When ZnY4Te3 in No. 221 is calculated with r²SCAN+rVV10, the shear modulus is 32 GPa and the Young's modulus is 83 GPa.

When Na2Ti2As2O in I4/mmm is calculated with r²SCAN, the shear modulus is 41 GPa and the Young's modulus is 102 GPa.

When ZnNi4Ti3 in No. 166 is calculated with r²SCAN, the shear modulus is 58 GPa and the Young's modulus is 155 GPa.

When Li2CuW2O8 in P-1 is calculated with r²SCAN+U, the shear modulus is 53 GPa and the Young's modulus is 134 GPa.

We ran r²SCAN+rVV10 on Sn2LiSe3 in No. 71 and found that its shear modulus is 27 GPa and its Young's modulus is 68 GPa.

When ordered Sr0.75Ca0.25O in No. 44 is calculated with r²SCAN, the shear modulus is 27 GPa and the Young's modulus is 73 GPa.

Experimentally, NbN (hexagonal epsilon-NbN, P63/mmc) has a shear modulus of 200.5 GPa (ceramic, 300 K, ultrasonic interferometry). Experimentally, NbN (hexagonal) has a Young's modulus of 480 GPa. We ran r²SCAN on NbN in P-62m and found that its shear modulus is 177 GPa and its Young's modulus is 444 GPa.

When TeSe3O in P1 is calculated with r²SCAN+rVV10, the shear modulus is 11 GPa and the Young's modulus is 26 GPa.

We ran r²SCAN on Cu3GeSe4 in No. 121 and found that its shear modulus is 26 GPa and its Young's modulus is 70 GPa.

When SrMgPt in Pnma is calculated with r²SCAN, the shear modulus is 27 GPa and the Young's modulus is 70 GPa.

When GaPdLi2 in No. 216 is calculated with r²SCAN, the shear modulus is 31 GPa and the Young's modulus is 82 GPa.

When Ti3GeN2 in P63/mmc is calculated with r²SCAN, the shear modulus is 125 GPa and the Young's modulus is 313 GPa.

When InHf4C2 in No. 63 is calculated with r²SCAN, the shear modulus is 104 GPa and the Young's modulus is 259 GPa.

We ran r²SCAN+rVV10 on DyK2Cl5 in No. 62 and found that its shear modulus is 15 GPa and its Young's modulus is 37 GPa.

We ran r²SCAN on Zn4Zr5 in No. 193 and found that its shear modulus is 48 GPa and its Young's modulus is 125 GPa.

We ran r²SCAN on rock-salt SrTe in No. 225 and found that its shear modulus is 22 GPa and its Young's modulus is 56 GPa.